{"formula": "Sn₂Pb₂S₂TeSe", "sg": "Pm", "case": "+2.4% strain along the [100] axis, no transverse cell relaxation", "xc": "rVV10", "energy relative to the unstrained structure [meV/atom]": 1.992, "uniaxial tensile stress (negative in compression) [GPa]": 0.856}
{"formula": "Cu₂Bi₂O₂SSe", "sg": "P4mm", "case": "uniaxially strained by -1.2% along [001]", "xc": "LDA", "calculated band gap [eV]": 0.26, "experiment": "unstrained BiCuOS0.5Se0.5 (alloy, P4/nmm): band gap = 0.89 eV (infrared diffuse reflectance)"}
{"formula": "intermetallic V₃Mn₂Co", "sg": "P4/mmm", "xc": "PBEsol+DMFT", "calculated band gap [eV]": 0.00}
{"formula": "InB₃N₄", "sg": "P4̄3m", "case": "at a pressure of 12 GPa", "xc": "PBEsol", "remark": "without LO-TO splitting", "highest phonon wavenumber at q = 0 (without LO–TO splitting) [cm⁻¹]": 1037}
{"formula": "zinc-blende BeSe", "sg": "F-43m", "xc": "r2SCAN-L", "cell volume per atom [A^3/atom]": 17.2}
{"formula": "TiGeSi2O8", "sg": "Immm", "xc": "HSE06", "remark": "doubtful: it includes the strain energy of another functional's geometry", "energy relative to the composition-weighted average of GeSiO₄ and TiSiO₄ in their Cmmm forms [meV/atom]": 24.57}
{"formula": "PbGe (lead germanide)", "sg": "P6₃mc", "xc": "r2SCAN", "remark": "metallic, and in good metals electrons carry most of the heat; the lattice part leaves out scattering by electrons, so may be too high", "lowest Γ-point phonon frequency excluding acoustic modes (imaginary reported as negative) [cm⁻¹]": 24.05, "κ_l,avg (300 K) [W/mK]": 15.06, "in-plane (⊥ c) lattice thermal conductivity at 300 K [W/mK]": 14.89, "average κ_L at 300 K (isotopically pure) [W/mK]": 15.57}
{"formula": "intermetallic Mo₄Cu₃Pt", "sg": "Fmm2", "xc": "rev-vdW-DF2", "density of states within about 0.2 eV of the Fermi energy [states/eV per atom]": 0.684}
{"formula": "Cu₃InRh₂O₆ (copper indium rhodium oxide)", "sg": "C2/m", "xc": "PET-OMAD-S (machine-learned potential)", "bulk modulus B_0 [GPa]": 159}
{"formula": "Cd₄Hg₂S₃Te₂Se", "sg": "Cm", "xc": "r2SCAN", "calculated band gap [eV]": 0.18}
{"formula": "Zn₂GaAl₃O₈ (zinc gallium aluminum oxide)", "sg": "R3̄m", "xc": "PBEsol", "lowest Γ-point phonon frequency excluding acoustic modes (imaginary reported as negative) [cm⁻¹]": 177.7, "average ε_∞": 3.666, "κ_l,avg (300 K) [W/mK]": 24.93, "in-plane (⊥ c) lattice thermal conductivity at 300 K [W/mK]": 24.42, "c-axis phonon thermal conductivity κ_ph at T = 300 K [W/mK]": 25.96, "average κ_L at 300 K (isotopically pure) [W/mK]": 25.51}
{"formula": "intermetallic Ag₄NiAu", "sg": "P4/mmm", "xc": "MACE-MPA-0 (machine-learned potential)", "cell volume per atom [A^3/atom]": 16.8}
{"formula": "ThCr2Si2-type SmIr₂Si₂", "xc": "HSEsol", "cell volume per atom [A^3/atom]": 16.8}
{"formula": "Ba₂VO₄ (barium vanadium oxide)", "sg": "I4/mmm", "xc": "PBEsol+DMFT", "maximum long-time d-shell magnetic moment in the paramagnetic phase [μB]": 0.965, "largest equal-time local magnetic moment of any d shell [μB]": 1.558}
{"formula": "Ta5NbCN2", "sg": "P3m1", "xc": "PBEsol", "ρ(300 K) [μΩ cm]": 22.7}
{"formula": "RbKBr₂ (rubidium potassium bromide)", "sg": "Fm3̄m", "xc": "LDA", "formation energy per atom [eV/atom]": -1.98}
{"formula": "Ca4Cd", "sg": "I4/m", "xc": "PBEsol", "elastic tensor component C33 [GPa]": 37.94, "elastic tensor component C44 [GPa]": 17.56, "polycrystalline Poisson's ratio ν (Hill average)": 0.309, "longitudinal sound speed in the polycrystalline material [km/s]": 3.664, "aggregate shear-wave velocity V_S [km/s]": 1.928, "Θ_D (elastic) [K]": 195.9}
{"formula": "BeCdO2", "sg": "I-42d", "case": "at 3 GPa", "xc": "r2SCAN+D3(BJ)-ATM", "calculated band gap [eV]": 2.03}
{"formula": "Rb₄Li₂BiSb (rubidium lithium bismuth antimonide)", "sg": "Amm2", "case": "uniaxially strained by -3% along [001]", "xc": "r2SCAN", "lowest Γ-point phonon frequency excluding acoustic modes (imaginary reported as negative) [cm⁻¹]": 40.96}
{"formula": "kesterite-type copper zinc tin sulfide", "case": "(001) in-plane biaxial strain of +3.6%", "xc": "r2SCAN", "lowest Γ-point phonon frequency excluding acoustic modes (imaginary reported as negative) [cm⁻¹]": 73.97}
{"formula": "Sn2P2Te5", "sg": "P-3m1", "xc": "r2SCAN+rVV10+SOC", "remark": "doubtful: the gap is so narrow that the bands may be crossed or inverted", "calculated band gap [eV]": 0.14}
{"formula": "rock-salt MgSe", "sg": "Fm-3m", "case": "+1.8% shear strain between [110] and [001]", "xc": "PET-OMAD-S (machine-learned potential)", "lowest Γ-point phonon frequency excluding acoustic modes (imaginary reported as negative) [cm⁻¹]": 187.4, "κ_l,avg (300 K) [W/mK]": 9.960, "average κ_L at 300 K (isotopically pure) [W/mK]": 10.22}
{"formula": "intermetallic PtCu", "sg": "Pm3̄m", "xc": "PBEsol", "density of states within about 0.2 eV of the Fermi energy [states/eV per atom]": 1.265, "average Fermi velocity [10⁵ m/s]": 2.967}
{"formula": "Ca₄SbTe₂Cl", "sg": "I4/mmm", "xc": "r2SCAN+D4", "remark": "doubtful: it includes the strain energy of another functional's geometry", "formation energy per atom [eV/atom]": -1.84}
{"formula": "ScNiAs (scandium nickel arsenide)", "sg": "F4̄3m", "xc": "PBEsol", "remark": "without LO-TO splitting", "highest phonon wavenumber at q = 0 (without LO–TO splitting) [cm⁻¹]": 271}
{"formula": "NiPd₃Si₈ (nickel palladium silicide)", "sg": "Pm3̄m", "xc": "PET-OMat-S (machine-learned potential)", "arithmetic mean of the Voigt and Reuss shear moduli [GPa]": 11.11, "Hill-averaged Young's modulus [GPa]": 32.40, "highest Γ-point phonon frequency of the simulation cell [cm⁻¹]": 341.9, "energy relative to the composition-weighted average of NiSi₂ and PdSi₂ in their Fm3̄m forms [meV/atom]": 6.137, "polycrystalline Poisson's ratio ν (Hill average)": 0.458, "longitudinal sound speed in the polycrystalline material [km/s]": 5.167}
{"formula": "Mg4Mn4Si3Ge", "sg": "I4mm", "case": "+1.5% uniaxial strain along [110]", "xc": "PBEsol", "remark": "not the ground state; without LO-TO splitting", "highest phonon wavenumber at q = 0 (without LO–TO splitting) [cm⁻¹]": 376}
{"formula": "Se₅S₃", "sg": "P1", "case": "at a pressure of 4 GPa", "xc": "M05-2X", "calculated minimum direct band gap [eV]": 4.582}
{"formula": "K2LiAlH6", "sg": "Fm-3m", "case": "at 3 GPa", "xc": "r2SCAN", "a-axis length [Å]": 7.573, "volumetric mass density [g/cm3]": 1.808, "mean nearest-neighbour distance [Å]": 1.967, "smallest first-neighbour distance of potassium [Å]": 2.681, "first-shell K bond distance (max.) [Å]": 2.681, "volumetric change [%]": -7.635, "experiment": "K2LiAlH6 (R-3m) at ambient pressure: density = 1.571 g/cm³"}
{"formula": "silver tetraiodozincate", "sg": "P4̄2m", "xc": "GFN1-xTB (tight binding)", "remark": "without LO-TO splitting", "highest phonon wavenumber at q = 0 (without LO–TO splitting) [cm⁻¹]": 156}
{"formula": "LiBaAlSb₂ (lithium barium aluminum antimonide)", "sg": "I4̄m2", "xc": "LDA", "cell volume per atom [A^3/atom]": 26.3}
{"formula": "9R perovskite barium metasilicate", "xc": "PBEsol", "lowest Γ-point phonon frequency excluding acoustic modes (imaginary reported as negative) [cm⁻¹]": 105.3, "average ε_∞": 3.980, "isotropically averaged refractive index n(λ → ∞)": 1.995, "signed birefringence (n_ε − n_ω)": -0.020, "experiment": "BaSiO3 (P212121): refractive index = 1.67"}